First-principles data

With TM, we obtain for monoclinic AgPbAlTe₃ (Cm) a hole eff. mass (directional harmonic avg.) of 0.545 m_0.
With TM, we obtain for tetragonal B₂PN (P4̄m2) a theoretical minimum direct energy gap of 0.380 eV.
Calculations on Au3Zn2 (Immm) with HSE12 yield a mean atomic volume of 16.2 Å^3/atom.
With r2SCAN meta-GGA, we obtain for cubic ScCo₂Sn (Fm3̄m) a mean atomic volume of 14.7 Å^3/atom. As measured, it has a volume of 14.81 Å³/atom (diffraction).
Calculations on monoclinic TiNbMoSi₆ (P2) with GGA-PBEsol yield a near-Fermi-level density of states (DOS, window half-width ≈ 0.2 eV) of 0.334 states/eV per atom, a Voigt–Reuss–Hill shear modulus of 149.5 GPa, an aggregate Young's modulus Y (VRH) of 353.7 GPa, an isotropic Poisson ratio (VRH) of 0.183, an aggregate compressional wave velocity V_P of 8.431 km/s and a S-wave velocity of the polycrystalline material of 5.252 km/s.
Calculations on La2GaAl (R3m) with rVV10 (remark: doubtful) yield a c of 17.40 Å.
Calculations on Sc2AlGaN4 (R3m) with DFT-LDA yield a mean atomic volume of 9.8 Å^3/atom.
Calculations on CsKRbBiF6 (R3) with r2SCAN+D3(BJ)-ATM (remark: doubtful) yield a hole eff. mass (directional harmonic avg.) of 3.162 m_0.
Calculations on rhombohedral PbSi₃CGe₃ (R3m) with HSE12 yield a theoretical band gap of 0.00 eV.
Calculations on tetragonal In₂SbN (P4̄m2) with HSE06 hybrid DFT (remark: doubtful: it includes the strain energy of another functional's geometry) yield an excess enthalpy over a mechanical mixture of F4̄3m InSb and F4̄3m InN of 399.1 meV per atom.
With rigid-ion Morse (force field), we obtain for rhombohedral Mg₂TiGeO₆ (R3) a Voigt–Reuss–Hill shear modulus of 84.62 GPa, an aggregate Young's modulus Y (VRH) of 218.7 GPa, a highest Γ-point phonon frequency of the simulation cell of 830.8 1/cm, an isotropic Poisson ratio (VRH) of 0.292, an aggregate compressional wave velocity V_P of 8.191 km/s and a S-wave velocity of the polycrystalline material of 4.437 km/s.
With HSE06 hybrid DFT, we obtain for RuRhPtAl3 (Amm2) (+1.5% biaxial strain in the (001) plane) a theoretical band gap of 0.00 eV.
With HSE06 hybrid DFT, we obtain for Li3Tl (Fm-3m) (-0.5% biaxial strain in the (111) plane) (remark: without LO-TO splitting) a top zone-centre optical mode of 349 1/cm.
Calculations on cubic AuSnSb (F4̄3m) with PET-OMat-S (machine-learned potential) yield a mean atomic volume of 26.8 Å^3/atom.
Calculations on orthorhombic Cu₃TaS₂Te₂ (Cmm2) with r2SCAN meta-GGA (remark: without LO-TO splitting) yield a top zone-centre optical mode of 409 1/cm.
Calculations on hexagonal Ti₃C₂V (P6₃/mmc) with r2SCAN+SOC yield a ΔH_f of -0.62 eV per atom.
Calculations on corundum-type Ga₂O₃ with HSE06+BSE yield a n(589 nm) with excitonic effects of 2.126. In the lab, Ga2O3 (R-3c) shows a refractive index of 2.01 (film, 269 nm, at 633 nm, spectroscopic ellipsometry).
With GGA-PBEsol, we obtain for monoclinic RbCsK₃F₅ (Cm) a mean atomic volume of 20.9 Å^3/atom.
With r2SCAN meta-GGA, we obtain for tetragonal Zr₂Sn (I4/mmm) a mean atomic volume of 22.5 Å^3/atom.
With r2SCAN meta-GGA, we obtain for post-perovskite MgGeO3 (Cmcm) (remark: without LO-TO splitting) a top zone-centre optical mode of 754 1/cm. Measurements on MgGeO3 (R-3) find a highest zone-centre phonon of 719 cm⁻¹ (powder, 293 K, Raman spectroscopy).
Calculations on ZrTiSe4 (P2/m) (+1.5% biaxial strain in the (100) plane) with r2SCAN+D3(BJ) yield a mean atomic volume of 24.2 Å^3/atom. In the lab, unstrained ZrTiSe4 (P2/m) shows a volume of 23.13 Å³/atom (diffraction).
Calculations on tetragonal NiSi (P4/nmm) with GGA-PBEsol yield a near-Fermi-level density of states (DOS, window half-width ≈ 0.2 eV) of 0.288 states/eV per atom and a mean Fermi speed of 5.777 10⁵ m/s.
Calculations on Mn2InP2 (Cmmm) (on the lattice of Mn2InB2) with GGA-PBEsol yield a lowest zone-center optical phonon frequency (negative if imaginary) of -180.7 1/cm.
Calculations on Tl2HgSiSe4 (I-42m) (+3% biaxial strain in the (100) plane, other dimensions held) with GGA-PBEsol yield a lowest zone-center optical phonon frequency (negative if imaginary) of 16.59 1/cm.